Calculated properties

We ran HSE06 on MnIn$_{2}$F$_{8}$ in C2/m and found that its ε$_{∞}$ is 2.29, its refractive index is 1.51, its refractive index anisotropy (Δn) is 0.058, its sub-bandgap reflectance is 0.042 and its electronic contribution to the polarizability is 10.6 Å³ per formula unit.

When barium tungstate in P2$_{1}$/m is calculated with HSE06, the ε$_{∞}$ is 3.98, the refractive index is 1.99, the refractive index anisotropy (Δn) is 0.172, the sub-bandgap reflectance is 0.110 and the electronic contribution to the polarizability is 10.7 Å³ per formula unit. Experimentally, BaWO4 (I41/a) has a refractive index of 1.84.

We ran r2SCAN+U and HSE06 on barium nickel niobate in P-3m1 and found that its ε$_{∞}$ is 4.58, its ionic contribution to the dielectric constant is 29.6, its refractive index is 2.14, its refractive index anisotropy (Δn) is 0.022, its sub-bandgap reflectance is 0.132 and its electronic contribution to the polarizability is 26.5 Å³ per formula unit.

When Sr$_{3}$ScP$_{3}$ in Pnma is calculated with r2SCAN and r2SCAN+rVV10, the ε$_{∞}$ is 7.08, the ionic contribution to the dielectric constant is 7.77, the refractive index is 2.66, the refractive index anisotropy (Δn) is 0.041, the sub-bandgap reflectance is 0.206 and the electronic contribution to the polarizability is 30.9 Å³ per formula unit.

When 4H-SnSe2 in P63mc is calculated with HSE06, the ε$_{∞}$ is 8.65, the refractive index is 2.94, the refractive index anisotropy (Δn) is 0.458, the sub-bandgap reflectance is 0.243 and the electronic contribution to the polarizability is 13.5 Å³ per formula unit. In experiments on SnSe2 (CdI2 type, P-3m1), the size of the birefringence is 0.38 (single crystal, at 1000 nm). In experiments on SnSe2 (P-3m1), the electronic permittivity is 9.4 (along c) and the refractive index is 2.88 (at 589 nm, least principal value).

We ran r2SCAN+U and HSE06 on manganese(II) arsenate in P2$_{1}$/c and found that its ε$_{∞}$ is 3.19, its ionic contribution to the dielectric constant is 9.32, its refractive index is 1.79, its refractive index anisotropy (Δn) is 0.038, its sub-bandgap reflectance is 0.080 and its electronic contribution to the polarizability is 17.1 Å³ per formula unit.

We ran r2SCAN on CdSiAsP in Cc and found that its ε$_{∞}$ is 10.4, its ionic contribution to the dielectric constant is 2.53, its refractive index is 3.23, its refractive index anisotropy (Δn) is 0.049, its sub-bandgap reflectance is 0.278 and its electronic contribution to the polarizability is 16.3 Å³ per formula unit.

When raspite (PWO) in P2$_{1}$/c is calculated with HSE06, the ε$_{∞}$ is 4.44, the refractive index is 2.11, the refractive index anisotropy (Δn) is 0.050, the sub-bandgap reflectance is 0.127 and the electronic contribution to the polarizability is 11.6 Å³ per formula unit. Experimentally, it has a refractive index of 2.3 (raspite, at 589 nm). Experimentally, PbWO4 (I41/a) has an electronic permittivity of 4.3 (single crystal, in the basal plane, 293 K, infrared reflectivity oscillator fit). Experimentally, PbWO4 (stolzite, I41/a) has a size of the birefringence of 0.08 (at 589 nm).

We ran r2SCAN on GeTa(PO$_{4}$)$_{3}$ in R3c (remark: has imaginary modes) and found that its ε$_{∞}$ is 2.94, its refractive index is 1.72, its refractive index anisotropy (Δn) is 0.032, its sub-bandgap reflectance is 0.069, its electronic contribution to the polarizability is 21.1 Å³ per formula unit and its frequency of the highest polar LO mode is 1285 cm-1.

We ran r2SCAN on Ti$_{2}$Sn$_{3}$O$_{10}$ in Cmm2 and found that its ε$_{∞}$ is 5.03, its ionic contribution to the dielectric constant is 83.7, its refractive index is 2.24, its refractive index anisotropy (Δn) is 0.161, its sub-bandgap reflectance is 0.147 and its electronic contribution to the polarizability is 23.5 Å³ per formula unit.

When Ca$_{2}$ZnBiAs in P2$_{1}$/m is calculated with r2SCAN and r2SCAN+rVV10, the ε$_{∞}$ is 11.5, the ionic contribution to the dielectric constant is 7.33, the refractive index is 3.39, the refractive index anisotropy (Δn) is 0.825, the sub-bandgap reflectance is 0.296 and the electronic contribution to the polarizability is 26.0 Å³ per formula unit.

When MgV3O9 in C2/c is calculated with HSE06, the ε$_{∞}$ is 4.12, the refractive index is 2.03, the refractive index anisotropy (Δn) is 0.558, the sub-bandgap reflectance is 0.116 and the electronic contribution to the polarizability is 25.2 Å³ per formula unit.

We ran r2SCAN and r2SCAN+rVV10 on tin monosulfide in Cmcm (remark: has imaginary modes) and found that its ε$_{∞}$ is 7.40, its refractive index is 2.72, its refractive index anisotropy (Δn) is 0.947, its sub-bandgap reflectance is 0.214, its electronic contribution to the polarizability is 9.75 Å³ per formula unit and its frequency of the highest polar LO mode is 314 cm-1. In experiments on SnS (Pnma), the electronic permittivity is 14 (single crystal, along c, 300 K, oscillator fit to polarised far-infrared reflectivity). In experiments on SnS (orthorhombic), the refractive index is 3.6 (single crystal, infrared, extrapolated to zero wavelength, excluding lattice and free-carrier parts, infrared reflection).

We ran r2SCAN and r2SCAN+rVV10 on K$_{4}$ZnAs$_{2}$ in R-3m and found that its ε$_{∞}$ is 4.50, its ionic contribution to the dielectric constant is 3.19, its refractive index is 2.12, its refractive index anisotropy (Δn) is 0.342, its sub-bandgap reflectance is 0.129 and its electronic contribution to the polarizability is 32.1 Å³ per formula unit.

We ran r2SCAN on Sr$_{3}$ScRhO$_{6}$ in R-3c and found that its ε$_{∞}$ is 4.50, its ionic contribution to the dielectric constant is 8.74, its refractive index is 2.12, its refractive index anisotropy (Δn) is 0.243, its sub-bandgap reflectance is 0.129 and its electronic contribution to the polarizability is 19.2 Å³ per formula unit.

When La$_{2}$PtO$_{4}$ in Cmce is calculated with HSE06, the ε$_{∞}$ is 5.31, the refractive index is 2.30, the refractive index anisotropy (Δn) is 0.325, the sub-bandgap reflectance is 0.156 and the electronic contribution to the polarizability is 15.0 Å³ per formula unit.

We ran HSE06 on CaZn$_{2}$F$_{6}$ in C2/m and found that its ε$_{∞}$ is 2.09, its refractive index is 1.45, its refractive index anisotropy (Δn) is 0.017, its sub-bandgap reflectance is 0.033 and its electronic contribution to the polarizability is 7.76 Å³ per formula unit.

When Rb₂Pd₃US₆ in Fmmm, orthorhombic is calculated with r2SCAN+U and PBEsol+U, the ε$_{∞}$ is 6.74, the ionic contribution to the dielectric constant is 6.89, the refractive index is 2.60, the refractive index anisotropy (Δn) is 0.713, the sub-bandgap reflectance is 0.197 and the electronic contribution to the polarizability is 48.0 Å³ per formula unit.

We ran r2SCAN+U and HSE06 on Fe$_{9}$O$_{10}$ in P-1 and found that its ε$_{∞}$ is 5.72, its ionic contribution to the dielectric constant is 11.7, its refractive index is 2.39, its refractive index anisotropy (Δn) is 0.308, its sub-bandgap reflectance is 0.168 and its electronic contribution to the polarizability is 28.9 Å³ per formula unit.

When BaGa$_{4}$O$_{7}$ in C2/c is calculated with r2SCAN, the ε$_{∞}$ is 3.15, the ionic contribution to the dielectric constant is 6.03, the refractive index is 1.78, the refractive index anisotropy (Δn) is 0.040, the sub-bandgap reflectance is 0.078 and the electronic contribution to the polarizability is 17.9 Å³ per formula unit.

We ran r2SCAN and HSE06 on La4CuO7 in C2/m and found that its ε$_{∞}$ is 4.50, its ionic contribution to the dielectric constant is 17.8, its refractive index is 2.12, its refractive index anisotropy (Δn) is 0.201, its sub-bandgap reflectance is 0.129 and its electronic contribution to the polarizability is 23.4 Å³ per formula unit.

When Ba$_{3}$Ag$_{2}$Te$_{4}$ in C2/m is calculated with HSE06, the ε$_{∞}$ is 6.80, the refractive index is 2.61, the refractive index anisotropy (Δn) is 0.059, the sub-bandgap reflectance is 0.199 and the electronic contribution to the polarizability is 48.8 Å³ per formula unit.

We ran HSE06 on Rb$_{5}$Li$_{6}$B$_{11}$O$_{22}$ in C2 and found that its ε$_{∞}$ is 2.33, its refractive index is 1.53, its refractive index anisotropy (Δn) is 0.033, its sub-bandgap reflectance is 0.043 and its electronic contribution to the polarizability is 39.8 Å³ per formula unit.

We ran r2SCAN on lanthanum copper oxyselenide in P4/nmm and found that its ε$_{∞}$ is 7.15, its ionic contribution to the dielectric constant is 12.5, its refractive index is 2.67, its refractive index anisotropy (Δn) is 0.205, its sub-bandgap reflectance is 0.208 and its electronic contribution to the polarizability is 11.6 Å³ per formula unit.

We ran HSE06 on CuScSnSeS$_{2}$ in Cmcm and found that its ε$_{∞}$ is 10.3, its refractive index is 3.21, its refractive index anisotropy (Δn) is 0.245, its sub-bandgap reflectance is 0.276 and its electronic contribution to the polarizability is 22.3 Å³ per formula unit.

When KScS$_{2}$ in R-3m is calculated with HSE06, the ε$_{∞}$ is 4.79, the refractive index is 2.19, the refractive index anisotropy (Δn) is 0.304, the sub-bandgap reflectance is 0.139 and the electronic contribution to the polarizability is 12.3 Å³ per formula unit.

We ran r2SCAN+U and HSE06 on CaInMoF₆ in P3̄1c, trigonal and found that its ε$_{∞}$ is 2.45, its ionic contribution to the dielectric constant is 7.68, its refractive index is 1.57, its refractive index anisotropy (Δn) is 0.020, its sub-bandgap reflectance is 0.049 and its electronic contribution to the polarizability is 13.0 Å³ per formula unit.

When TiMoTe$_{3}$F in P3m1 is calculated with r2SCAN+rVV10 and HSE06, the ε$_{∞}$ is 16.7, the ionic contribution to the dielectric constant is 2.78, the refractive index is 4.09, the refractive index anisotropy (Δn) is 2.248, the sub-bandgap reflectance is 0.369 and the electronic contribution to the polarizability is 27.0 Å³ per formula unit.

We ran r2SCAN on SrWO4 in P4/nbm and found that its ε$_{∞}$ is 3.42, its ionic contribution to the dielectric constant is 5.77, its refractive index is 1.85, its refractive index anisotropy (Δn) is 0.005, its sub-bandgap reflectance is 0.089 and its electronic contribution to the polarizability is 9.32 Å³ per formula unit. Experimentally, SrWO4 (I41/a) has a refractive index of 1.8618 (at 589 nm, in the basal plane).

We ran HSE06 on KLaSiS$_{4}$ in P2$_{1}$/m and found that its ε$_{∞}$ is 4.27, its refractive index is 2.07, its refractive index anisotropy (Δn) is 0.231, its sub-bandgap reflectance is 0.121 and its electronic contribution to the polarizability is 22.0 Å³ per formula unit.

When BaMgZn$_{2}$F$_{8}$ in P-1 is calculated with r2SCAN, the ε$_{∞}$ is 2.20, the ionic contribution to the dielectric constant is 5.26, the refractive index is 1.48, the refractive index anisotropy (Δn) is 0.058, the sub-bandgap reflectance is 0.038 and the electronic contribution to the polarizability is 11.6 Å³ per formula unit.

We ran r2SCAN on ZnAl2SeS3 in P1 and found that its ε$_{∞}$ is 4.96, its ionic contribution to the dielectric constant is 2.73, its refractive index is 2.23, its refractive index anisotropy (Δn) is 0.016, its sub-bandgap reflectance is 0.145 and its electronic contribution to the polarizability is 20.6 Å³ per formula unit.